With PET-MAD-S 1.6 (machine-learned potential), we obtain for MoTaSi2 in R-3m a bulk elastic modulus of 160 GPa.
With PBEsol, we obtain for CaF2-type PtAl2 a bulk elastic modulus of 140 GPa.
Calculations on B2PN in P-4m2 with r2SCAN yield a bulk elastic modulus of 231 GPa.
With EAM (force field), we obtain for Co2Ni3Cu2 in Cm a bulk elastic modulus of 157 GPa.
Calculations on Au in I4/mmm with EAM (force field) (remark: doubtful) yield a bulk elastic modulus of 167 GPa. As measured, Au (fcc, Fm-3m) has a bulk modulus of 167 GPa (298 K).
With PET-OMat-S (machine-learned potential), we obtain for Fe2PtCo in Pmm2 a bulk elastic modulus of 138 GPa.
With SevenNet-0 (machine-learned potential), we obtain for Na2ClBr in R-3m (on the lattice of Ag2ClBr) a bulk elastic modulus of 30 GPa.
Calculations on TaVC in P3m1 with PET-OMat-S (machine-learned potential) yield a bulk elastic modulus of 221 GPa.
Calculations on B2 MnZn in Pm-3m with SevenNet-0 (machine-learned potential) (remark: not the ground state) yield a bulk elastic modulus of 73 GPa.
Calculations on ordered Ta0.5Nb0.5Ru in P4/mmm with PBEsol yield a bulk elastic modulus of 266 GPa.
With MACE-MPA-0 (machine-learned potential), we obtain for GeZrO3 in Pm-3m (cell parameters taken from SnZrO3) a bulk elastic modulus of 143 GPa.
Calculations on ordered Ga0.25In0.75As in Pmm2 with SevenNet-0 (machine-learned potential) yield a bulk elastic modulus of 45 GPa.
With PET-OMat-S (machine-learned potential), we obtain for Hg3SSeTe in P3m1 a bulk elastic modulus of 39 GPa.
With PBE+D3, we obtain for B1 CdS a bulk elastic modulus of 81 GPa. Experimentally, CdS (hexagonal, P63mc) has a bulk modulus of 59 GPa (polycrystal, 293 K).
With MACE-MPA-0 (machine-learned potential), we obtain for Al2InGaO6 in P-3m1 a bulk elastic modulus of 188 GPa.
Calculations on Y2HfZrO7 in Cm with MACE-MPA-0 (machine-learned potential) yield a bulk elastic modulus of 101 GPa.
Calculations on BaSrHf2O6 in Fm-3m with MACE-MPA-0+D3(BJ) (machine-learned potential) yield a bulk elastic modulus of 168 GPa.
Calculations on ordered Na0.75Rb0.25F in Cmmm with PET-MAD-S 1.6 (machine-learned potential) yield a bulk elastic modulus of 42 GPa.
With PET-OMat-S (machine-learned potential), we obtain for TaAs in P-6m2 a bulk elastic modulus of 168 GPa.
With MACE-MPA-0 (machine-learned potential), we obtain for rocksalt GaN a bulk elastic modulus of 202 GPa. Measurements on it find a bulk modulus of 208 GPa (NaCl type, bulk material, high-pressure phase, high-pressure X-ray diffraction).
Calculations on cubic CaTiO3 with PBEsol yield a bulk elastic modulus of 189 GPa. In the lab, CaTiO3 (Pnma) shows a bulk modulus of 175 GPa (ultrasonic interferometry).
Calculations on TaV2N3 in P-6m2 with MACE-MPA-0 (machine-learned potential) yield a bulk elastic modulus of 254 GPa.
Calculations on NbTaCSi in R3m with SevenNet-l3i5 (machine-learned potential) yield a bulk elastic modulus of 179 GPa.
Calculations on ZrNF in F-43m with PET-MAD-S 1.6 (machine-learned potential) yield a bulk elastic modulus of 215 GPa.